DFT results

Task: estimate the r²SCAN result for Ag₅PS₄ in Cmc2₁, no. 36.
Answer: ΔEf -0.16 eV atom⁻¹

Task: estimate the GGA-PBE result for the (110) surface of zinc-blende GaN in F-43m (9.5 Å film) (remark: doubtful: it includes the strain energy of another functional's geometry).
Answer: surface energy σ 1.82 J/m^2

Q: What does WC give for C_Si (q = 0) in Ge₂SiC in P-4m2, no. 115 (supercell size: 32 atoms, reference: pure elements) (remark: doubtful: it includes the strain energy of another functional's geometry)?
A: The formation enthalpy is 0.51 eV.

Task: estimate the r2SCAN+rVV10 result for a neutral Sb interstitial in SnGe2Sb2Te6 in Cm (33-atom cell) (remark: doubtful).
Answer: density of states N(E) averaged over approximately EF ± 0.4 eV 0.363 states/eV per atom

Task: estimate the GGA-PBEsol result for a neutral Co vacancy in PtCoO2 in R-3m (28-atom cell).
Answer: mean radial displacement of the defect's first coordination shell (positive outward) 0.081 Å and greatest distance moved by any host atom 0.083 Å

Q: What does GGA-PBEsol give for ordered KAgSi₀.₅Ge₀.₅O₃ in C2, no. 5?
A: The cell parameter a is 6.151 Å, the b-axis lattice constant is 11.13 Å and the cell length c is 5.187 Å.

Task: estimate the GGA-PBEsol result for the (11-20) surface of HfTiSi2 in R-3m (7.6 Å film).
Answer: surface energy σ 1.95 J/m^2

Task: estimate the GGA-PBE result for Sb_P (3-fold site) in MoNiP in P-62m, no. 189 (1 out of 9).
Answer: energy of substitution 2.90 eV

Task: estimate the GGA-PBE result for ordered Sn₀.₂₅Si₀.₂₅Ge₀.₅ in R3m, no. 160.
Answer: volume 26.0 Å³ per atom

Task: estimate the HSE06@PBE result for ordered Mg₀.₅Zn₀.₅O in R-3m, no. 166.
Answer: computed bandgap 4.19 eV
In experiments on Mg0.5Zn0.5O (alloy, P63mc), the band gap is 4.5 eV (film).

Task: estimate the GGA-PBEsol result for CuCrTiS₄ in Imma, no. 74.
Answer: ΔEf -0.95 eV atom⁻¹

Q: What does GGA-PBEsol give for the (010) surface plane of alpha-Bi₂Pd in C2/m, no. 12 (d_slab = 6.4 Å)?
A: The computed bandgap is 0.00 eV.
When bulk Bi2Pd (α, C2/m) is measured, the band gap is 0 eV (a metal, no gap).

Q: What does MACE-MPA-0 (machine-learned potential) give for Re₃MoSb₂S₄ in Pm, no. 6?
A: The ΔEf is -0.26 eV atom⁻¹.

Task: estimate the MS2 result for a film with its surfaces parallel to the (111) planes of Sc (thickness ≈ 8 Å).
Answer: density of states N(E) averaged over approximately EF ± 0.2 eV 1.984 states/eV per atom

Task: estimate the r²SCAN result for the (100) surface of Na3BiO4 in I-42m (10.5 Å film).
Answer: surface energy σ 0.78 J/m^2

Q: What does GGA-PBE give for Nᵢ (q = 0) in beta-Co (27-atom host supercell)?
A: The density of states N(E) averaged over approximately EF ± 0.4 eV is 1.104 states/eV per atom, the electron spin polarization in an energy window around EF is -54.77 %, the total spin moment ms of the cell is 40.25 μ_B and the max. atomic spin moment ms is 1.721 μ_B.

Q: What does GGA-PBEsol give for Li₂NbBiO₆ in R-3, no. 148?
A: The electron band mass is 0.71 m0.

Task: estimate the SCAN result for Te_Br (13-fold site) in phosgenite-type Pb₂CO₃Br₂ (1 out of 8).
Answer: computed widest DOS gap near the Fermi level EF 2.022 eV and computed energy gap between occupied and unoccupied states 0.000 eV

Q: What does PBE+D3(BJ) give for the (110) surface plane of Ba₂S₃ in I4₁md, no. 109 (d_slab = 4.3 Å)?
A: The computed lowest direct bandgap is 1.813 eV.

Task: estimate the r2SCAN0 result for the (11-20) surface plane of wurtzite InN in P6₃mc, no. 186 (d_slab = 5.4 Å).
Answer: computed lowest direct bandgap 2.052 eV
Measurements on bulk InN (P63mc) find a band gap of 0.7 eV (photoluminescence).

Task: estimate the GGA-PBE result for Hf₃Nb₅N₈ in Amm2, no. 38.
Answer: volume 11.2 Å³ per atom

Q: What does HSE06@PBE give for an atomically thin sheet of ordered GaSe₀.₆₂₅Te₀.₃₇₅ (remark: doubtful)?
A: The electron affinity is 3.60 eV.

Q: What does GGA-PBE give for the (0001) surface plane of hexagonal close-packed Ru (d_slab = 6.4 Å)?
A: The E_vac − EF is 4.97 eV.
As measured, it has a work function of 5.52 eV (single crystal, (0001) face, photoemission).

Q: What does r2SCAN+rVV10 give for ordered Ti₀.₅Zr₀.₅SSe in P-3m1, no. 164?
A: The cell parameter a is 3.610 Å and the cell length c is 11.89 Å.

Task: estimate the LDA result for Ni₂Cu₅ in C2/m, no. 12.
Answer: density of states N(E) averaged over approximately EF ± 0.2 eV 0.516 states/eV per atom

Task: estimate the GGA-PBEsol result for a (10-10) film of CuNiTe2 (about 7 Å thick).
Answer: E_vac − EF 4.69 eV

Q: What does r²SCAN give for the (11-20) surface plane of ZrNbN₂ in P-6m2, no. 187 (d_slab = 6.1 Å)?
A: The E_vac − EF is 3.83 eV.

Task: estimate the PET-OMAD-S (machine-learned potential) result for the (110) surface of Pb3S2Se in I4/mmm (11.9 Å film).
Answer: surface energy σ 0.20 J/m^2

Q: What does GGA-PBE give for the (010) surface plane of TiIrSi₂ in Pmc2₁, no. 26 (d_slab = 14.0 Å)?
A: The E_vac − EF is 4.68 eV.

Q: What does LDA give for Ti₂Cu₁₂AlNi in Fmm2, no. 42?
A: The density of states N(E) averaged over approximately EF ± 0.4 eV is 0.590 states/eV per atom.

Q: What does LDA give for an atomically thin sheet of HfSSe in P3m1, no. 156 (3-layer-thick film)?
A: The E_vac − E_VBM is 5.87 eV.

Task: estimate the GGA-PBEsol result for Mn substituting for Ti (site 2 of 3) in Ti3VSi4 in Pmmm (8.33% Mn) (remark: doubtful).
Answer: total spin moment ms of the cell 1.724 μ_B